At the GGA-PBE level, NaLuSSe [I41md, #109] (+1% [110] uniaxial strain) shows a cell volume per atom of 23.1 Å³ per atom.
According to LDA, Rb4NCl [C2/m, #12] (biaxially strained by -1.2% in the (001) plane) has a cell volume per atom of 39.1 Å³ per atom.
Measurements on unstrained WS2 (R3m) find a volume of 17.74 Å³/atom (diffraction). At the rev-vdW-DF2 level, 3R-tungsten disulphide (biaxially strained by -1% in the (10-10) plane) shows a cell volume per atom of 17.6 Å³ per atom.
Experiment gives unstrained Al2O3 (Pna21) a volume of 9.03 Å³/atom (diffraction). According to rigid-ion Morse (force field), kappa-aluminium oxide (biaxially strained by +1% in the (001) plane) has a cell volume per atom of 8.8 Å³ per atom.
At the GGA-PBEsol level, Ba2AlNbO6 [P4/mmm] shows a cell volume per atom of 12.7 Å³ per atom.
According to SCAN, Ga2AlPAs2 [P3m1] (+0.75% biaxial strain in the (11-20) plane) has a cell volume per atom of 22.1 Å³ per atom.
According to PET-OMat-S (machine-learned potential), manganese aluminum [Pm-3m, #221] has a cell volume per atom of 12.7 Å³ per atom.
According to PBE+D3(BJ), MoWSe2Te2 [P3m1, #156] has a cell volume per atom of 21.9 Å³ per atom.